[PET-MAD-S 1.6 (machine-learned potential)] monoclinic ordered ZnS0.75Te0.25 (space group Cm): volume = 21.7 Å³ per atom
[PBE+U] RbFeTa2O7 (space group Pmc21): volume = 13.8 Å³ per atom
[DFT (LDA)] rhombohedral C2 Mo1 Ti1 (space group R-3m): volume = 9.8 Å³ per atom
[PET-OMat-S (machine-learned potential)] trigonal Al1 Ga1 In1 N3 (space group P3m1): volume = 12.8 Å³ per atom
[DFT (r2SCAN)] orthorhombic Al1 As1 Ga3 P2 Sb1 (space group Pmm2): volume = 22.9 Å³ per atom
[PET-OMat-S (machine-learned potential)] orthorhombic ordered Ta0.5Nb0.5C (space group Pmm2): volume = 11.7 Å³ per atom
[LAK] hexagonal palladium silicide (space group P-62m): volume = 14.8 Å³ per atom [lab value: volume = 13.94 Å³/atom (diffraction)]
[DFT (PBEsol)] tetragonal Hf2 O6 Ti1 (space group I4/mmm): volume = 10.1 Å³ per atom
[DFT (r2SCAN)] tetragonal Hf2 O9 Pb3 Zr1 (space group P4/mmm): volume = 14.1 Å³ per atom
[PBE+U] orthorhombic B1 C4 Eu4 (space group Pbam): volume = 21.5 Å³ per atom
[DFT (PBEsol)] face-centered cubic metallic rhodium: volume = 13.5 Å³ per atom [lab value: volume = 13.75 Å³/atom (diffraction)]
[DFT (PBEsol)] trigonal ordered CuS0.5Se0.5 (space group P3m1), -0.75% biaxial strain in the (0001) plane: volume = 17.4 Å³ per atom
[PET-MAD-S 1.6 (machine-learned potential)] orthorhombic Be2 Cd4 Se1 Te5 (space group Pmm2): volume = 29.6 Å³ per atom
[CHGNet 0.3.0 (machine-learned potential)] tetragonal ordered CdTe0.5Se0.5 (space group P-4m2): volume = 33.0 Å³ per atom
[DFT (r2SCAN)] rhombohedral ordered Ta0.4Nb0.6P (space group R-3m): volume = 16.2 Å³ per atom
[DFT (r2SCAN)] tetragonal niobium arsenide (space group I41md): volume = 17.6 Å³ per atom [lab value: volume = 17.39 Å³/atom (diffraction)]
[GFN1-xTB (tight binding)] 2H-tungsten diselenide, +0.8% uniaxial strain along [1-100]: volume = 19.0 Å³ per atom [lab value: unstrained WSe2 (P63/mmc): volume = 20.26 Å³/atom (diffraction)]
[DFT (PBE)] tetragonal Ba3 Hf1 O9 Ti2 (space group P4/mmm), +2% uniaxial strain along [001]: volume = 13.8 Å³ per atom
[PET-OMAD-S (machine-learned potential)] orthorhombic C1 N2 Nb2 Ta1 (space group Immm): volume = 10.7 Å³ per atom
[AM05] tetragonal Mg2 N2 Sr1 (space group P4mm), -1.5% uniaxial strain along [100]: volume = 16.3 Å³ per atom
[DFT (PBE)] tetragonal C1 Hf1 N1 Ti1 (space group P4/mmm), -1% biaxial strain in the (001) plane: volume = 10.8 Å³ per atom
[GFN1-xTB (tight binding)] orthorhombic ordered MoS0.5Se1.5 (space group Pmn21), -1.6% biaxial strain in the (001) plane (remark: doubtful: it relaxed to a cell whose proportions differ from the given one's by over 8%): volume = 19.1 Å³ per atom
[DFT (PBE)] orthorhombic Cl6 Cs1 Rb1 Sr2 (space group Amm2), -0.5% biaxial strain in the (001) plane: volume = 34.3 Å³ per atom
[rev-vdW-DF2] tetragonal Bi2 Co1 Ir1 O6 (space group P4mm): volume = 12.3 Å³ per atom